DFT results

Within PBE, sodium peroxide (NaO) (Immm) (ε_biax = -2.4% in the (010) plane) (remark: without LO-TO splitting) is found to have an ω_max(Γ) of 831 cm-1. When unstrained NaO (P-62m) is measured, the highest zone-centre phonon is 793 cm⁻¹ (powder, Raman spectroscopy).